DFT results

* alpha-germanium telluride (R3m), spin-paired calculation: r²SCAN mean atomic volume 28.0 Å^3/atom [observed: GeTe (Fm-3m): volume 26.81 Å³/atom (diffraction)]
* tetragonal Ni4UP2 (P42/mnm): r²SCAN mean atomic volume 12.8 Å^3/atom
* ZrCl2 (P-1): r2SCAN+D4 mean atomic volume 22.5 Å^3/atom [observed: ZrCl2 (R3m): volume 21.33 Å³/atom (diffraction)]
* orthorhombic Ni2Gd3 (Pnma): GGA-PBE mean atomic volume 24.6 Å^3/atom [observed: Ni2Gd3 (C2/m): volume 23.18 Å³/atom (293 K, diffraction)]
* orthorhombic CoFeNb2B2 (Pmc21): r²SCAN mean atomic volume 11.1 Å^3/atom
* orthorhombic VCrNaO4 (Imma): r²SCAN mean atomic volume 11.1 Å^3/atom
* tetragonal Cu8K2S7 (I-4m2): r²SCAN mean atomic volume 17.8 Å^3/atom
* tetragonal WK2Br6 (I4/m): r2SCAN+rVV10 mean atomic volume 30.4 Å^3/atom
* tetragonal IrRhLiSb (P4/nmm), spin-paired calculation: r²SCAN mean atomic volume 14.5 Å^3/atom
* rhombohedral Mo6NbS8 (R-3): r²SCAN mean atomic volume 17.3 Å^3/atom
* tetragonal Sn2AuBaGe (I4mm): GGA-PBE mean atomic volume 27.2 Å^3/atom
* tetragonal Li2SiS3 (P42/mnm): r²SCAN mean atomic volume 20.4 Å^3/atom
* orthorhombic GaNiTa5P (Fmmm), spin-paired calculation: r²SCAN mean atomic volume 15.7 Å^3/atom
* tetragonal SnLi4 (I-42d): r²SCAN mean atomic volume 18.7 Å^3/atom
* orthorhombic AuCuS (Cmme): HSE06+D3 mean atomic volume 17.4 Å^3/atom
* orthorhombic Co6TaTi (Amm2): r²SCAN mean atomic volume 12.0 Å^3/atom
* SrRh3Cd2 (P6/mmm): r²SCAN mean atomic volume 19.7 Å^3/atom
* orthorhombic Cr3O8 (Pnnm): r²SCAN mean atomic volume 13.9 Å^3/atom
* cubic AlNaCs2F6 (Fm-3m): PBE0 mean atomic volume 16.2 Å^3/atom [observed: AlNaCs2F6 (R-3m): volume 16.46 Å³/atom (diffraction)]
* monoclinic Rh5TlS8 (C2/m): r²SCAN mean atomic volume 18.7 Å^3/atom
* rhombohedral BeB6As3 (R-3): r²SCAN mean atomic volume 12.2 Å^3/atom
* tetragonal AlInMnSe4 (I-4): r2SCAN+rVV10 mean atomic volume 26.4 Å^3/atom
* monoclinic GdLiO2 (P21/c): r²SCAN mean atomic volume 12.7 Å^3/atom
* cubic RbNiCl3 (rubidium nickel chloride) (Pm-3m): r2SCAN+U+rVV10 mean atomic volume 22.6 Å^3/atom [observed: RbNiCl3 (P63/mmc): volume 24.74 Å³/atom (diffraction)]
* Ta3W5B7 (Amm2): r²SCAN mean atomic volume 11.2 Å^3/atom
* cubic ScHO (F-43m): r2SCAN+rVV10 mean atomic volume 9.7 Å^3/atom
* orthorhombic AuCs2P (Cmcm): r²SCAN mean atomic volume 35.2 Å^3/atom
* triclinic Os3C5O5Br7 (P1): r2SCAN+rVV10 mean atomic volume 22.3 Å^3/atom
* tetragonal Li2KBN2 (I4/mmm): GGA-PBE mean atomic volume 11.9 Å^3/atom
* tetragonal Ir4ScErSi4 (P4mm): GGA-PBE mean atomic volume 16.4 Å^3/atom
* CoOF (Pnma), no spin: r2SCAN+U mean atomic volume 9.4 Å^3/atom
* hexagonal ZnZr2B2 (P63/mmc): r²SCAN mean atomic volume 14.1 Å^3/atom